Nb2CP MAX phase: calculated and measured properties

Lattice constant c: calculated: DFT (r2SCAN) 11.54 Å; DFT-PBEsol 11.54 Å | measured: 11.5 Å (powder)
Lattice constant a: calculated: DFT (r2SCAN) 3.305 Å; DFT-PBEsol 3.266 Å | measured: 3.28 Å (powder)
Density: calculated: DFT (r2SCAN) 6.96 g/cm³; r2SCAN+rVV10 6.99 g/cm³; DFT-PBEsol 7.127 g/cm³; DFT-PBE 6.94 g/cm³ | measured: 7.09 g/cm³ (theoretical density from lattice parameters)